## geikielite (MgTiO₃)
DFT-PBE results
frequency of the lowest Γ-point optical mode (negative values denote imaginary frequencies): 213.6 cm^-1

## Mg4Ag3Au (space group Im-3m), -0.75% biaxial strain in the (001) plane
DFT-r2SCAN results
remark: doubtful
density of electronic states g(E) within roughly 0.2 eV on either side of the Fermi level: 0.281 states/eV per atom

## SnSe₂, sheet
PW91 results
formation energy per atom: -0.35 eV/atom

## KBiZr₂O₆ (space group Pmm2), under uniaxial strain of +2.4% in the [010] direction
MACE-MPA-0 (machine-learned potential) results
volume: 15.3 Å3/atom

## CuAu-ordered Ga₀.₅Al₀.₅N (space group P4̄m2)
DFT-PBE results
frequency of the lowest Γ-point optical mode (negative values denote imaginary frequencies): 249.9 cm^-1
direction-averaged optical dielectric constant: 5.226
orientationally averaged refractive index in the long-wavelength limit: 2.286
refractive index difference n_e − n_o: -0.007
experimental value: Ga0.5Al0.5N (alloy, P63mc): electronic permittivity 4.4 (film, in the basal plane, infrared ellipsometry)

## CdZn3Se3Te (space group Cm), -2.4% uniaxial strain along [010]
DFT-PBEsol results
strain energy: 3.070 meV per atom
σ_uniaxial (tensile > 0): -1.569 GPa

## Ru₂Co (space group P3̄m1), lattice fixed to that of Ru₂Pt
DFT-r2SCAN results
density of electronic states g(E) within roughly 0.2 eV on either side of the Fermi level: 1.018 states/eV per atom
spin polarization P close to the Fermi level: -13.20 %
maximum spin magnetic moment on a single atom: 2.037 Bohr magnetons

## LuAgV4O12 (space group P-1), -0.5% biaxial strain in the (001) plane
DFT-PBEsol results
remark: doubtful
hole conductivity effective mass (directional harmonic mean): 6.142 m_0